First-principles data

We ran SCAN+rVV10 on ScAuSe2 (scandium gold selenide) in R-3m (remark: doubtful: it includes the strain energy of another functional's geometry) and found that its formation enthalpy is -0.91 eV/atom.

We ran r²SCAN on alpha-Y2Si2O7 in P-1 (-1% uniaxial strain along [001]) and found that its maximum first-shell Y–neighbour separation r_max is 2.720 Å and its mean transverse strain ε_trans is 0.274 %.

We ran MACE-MPA-0 (machine-learned potential) on Hf2TaNiSi4 (hafnium tantalum nickel silicide) in Pmm2 and found that its formation enthalpy is -0.37 eV/atom.

When TaTiNb5Pd in Immm (-2.4% uniaxial strain along [100]) is calculated with BEEF-vdW, the near-Fermi-level density of states (DOS, window half-width ≈ 0.2 eV) is 1.339 states/eV per atom, the energy relative to the unstrained structure is 3.821 meV per atom and the tension-positive uniaxial stress is -2.937 GPa.

We ran r²SCAN on AgSn2Bi intermetallic in P21/m and found that its near-Fermi-level density of states (DOS, window half-width ≈ 0.2 eV) is 0.424 states/eV per atom.

We ran GGA-PBEsol on Pb2YSbO6 in Fm-3m and found that its absorption edge at α = 10 μm⁻¹ is 3.351 eV, its R at 589 nm is 21.99 %, its refractive index n (λ = 589 nm) is 2.766, its Im(ñ) at 589 nm is 0.000, its refractive index n (λ = 193 nm) is 1.546 and its Im(ñ) at 193 nm is 1.783.

When ZnIn3AsSe4 in P1 (P1 order with 44% unlike pairs) is calculated with r²SCAN, the total energy with respect to the P1 configuration with 50% unlike-atom pairs is 4.985 meV per atom.

We ran r²SCAN on Tl5HF4 in C2/m and found that its mean atomic volume is 21.1 Å3/atom.

When Ti3Si5Ge in C2 is calculated with GGA-PBEsol, the formation enthalpy is -0.62 eV/atom.

We ran LAK on TiSi4C5 in R3m (remark: doubtful: it includes the strain energy of another functional's geometry) and found that its formation enthalpy is -0.23 eV/atom.

We ran r²SCAN on Ga4C3 (gallium carbide) in R-3m and found that its modulus of rigidity (Hill average) is 105.8 GPa, its E_VRH is 256.1 GPa, its C11 is 331.2 GPa, its C12 is 107.2 GPa and its C13 is 56.09 GPa.

We ran rev-vdW-DF2 on Hf2Zr2S7Se in P3m1 and found that its formation enthalpy is -1.67 eV/atom.

We ran SevenNet-l3i5 (machine-learned potential) on TiNb9 in P4/mmm and found that its mean atomic volume is 18.1 Å3/atom.

When YHfNO2 in I212121 is calculated with HSE, the ρ is 8.064 g/cm³, the mean nearest-neighbour distance is 2.127 Å, the a-axis length is 5.618 Å, the b is 5.741 Å, the lattice parameter c is 8.003 Å and the ⟨dNN⟩ (Hf site, 6-fold coordination) is 2.110 Å.

We ran WC on VPt4Si5 (vanadium platinum silicide) in P3m1 and found that its near-Fermi-level density of states (DOS, window half-width ≈ 0.2 eV) is 0.393 states/eV per atom.

We ran GGA-PBEsol on CoNi in Pmma and found that its total magnetic moment per atom is 1.18 μ_B/atom. In the lab, CoNi (alloy, Fm-3m) shows a saturation moment per atom of 1.235 μB (magnetic induction).

When Co4PtFe intermetallic in Pmm2 is calculated with HSE, the near-Fermi-level density of states (DOS, window half-width ≈ 0.2 eV) is 0.290 states/eV per atom, the spin polarization near EF is -35.15 % and the largest on-site spin moment is 3.358 μB.

When ZrHf2N (zirconium hafnium nitride) in P4/nmm is calculated with r²SCAN, the formation enthalpy is -0.97 eV/atom.

We ran r²SCAN on CsBe4Sb3 in P4/mmm (on the lattice of CsBe4As3) and found that its C33 is 120.6 GPa, its C44 is 44.95 GPa, its νH is 0.329, its vL (polycrystal) is 4.826 km/s, its vt (polycrystal) is 2.438 km/s and its θD from the mean sound velocity is 305.5 K.

We ran mBEEF on Cu2PbTe3 (copper lead telluride) in Imm2 (at 2 GPa) and found that its near-Fermi-level density of states (DOS, window half-width ≈ 0.2 eV) is 0.474 states/eV per atom.

We ran HSE on Sc3Pd2Al3Ga intermetallic in P-6 and found that its calculated band gap is 0.00 eV.

We ran LDA on PbMg7S6Se2 in P3m1 and found that its electron effective mass m* is 1.23 m₀.

When HfTe2 in P63mc (-0.8% biaxial strain in the (0001) plane) is calculated with r2SCAN+D3(BJ), the a-axis length is 3.938 Å, the lattice parameter c is 13.79 Å, the ρ is 7.777 g/cm³, the mean nearest-neighbour distance is 2.872 Å, the shortest bond length from Hf to its first coordination sphere is 2.870 Å and the maximum first-shell Hf–neighbour separation r_max is 2.875 Å.

When C6H4N2O4 in P21/c (at 3 GPa) is calculated with r2SCAN+D4, the electron effective mass m* is 2.22 m₀.

When IrNiCoCu in P3m1 is calculated with LDA, the total magnetic moment per atom is 0.61 μ_B/atom.

We ran PET-MAD-S 1.6 (machine-learned potential) on CuWS4 (copper tungsten sulfide) in P2/c and found that its mean atomic volume is 18.1 Å3/atom.

When Li2MoF6 (lithium molybdenum fluoride) in P312 is calculated with GGA-PBEsol, the total magnetic moment per atom is 0.22 μ_B/atom.

We ran HSE06+D3 on C4H5F3O3 in P-1 and found that its a-axis length is 5.813 Å, its ρ is 1.812 g/cm³, its mean nearest-neighbour distance is 1.168 Å, its shortest bond length from C to its first coordination sphere is 1.086 Å and its maximum first-shell C–neighbour separation r_max is 1.543 Å. In the lab, it shows a = 5.863, b = 5.987, c = 9.609 Å (single crystal, 100 K, single-crystal X-ray diffraction, on the paper's own axes).

When Pb3Sn2S3Te2 in R3m is calculated with PET-OMAD-S (machine-learned potential) (remark: without LO-TO splitting), the highest-frequency Γ mode without LO–TO splitting is 216 cm-1.

When WC2 (tungsten carbide) in R-3m is calculated with optB86b-vdW, the mean atomic volume is 8.6 Å3/atom.

When AgC2N3 in Pnma (at 8 GPa) is calculated with PET-MAD-S 1.6 (machine-learned potential), the mean atomic volume is 11.5 Å3/atom. In experiments on AgC2N3 (Pnma) at ambient pressure, the volume is 14.53 Å³/atom (diffraction).

When Co3Pd2 in P4/mmm (on the lattice of Co3Ni2) is calculated with r2SCAN+rVV10, the near-Fermi-level density of states (DOS, window half-width ≈ 0.2 eV) is 0.678 states/eV per atom, the spin polarization near EF is -63.09 % and the largest on-site spin moment is 1.978 μB.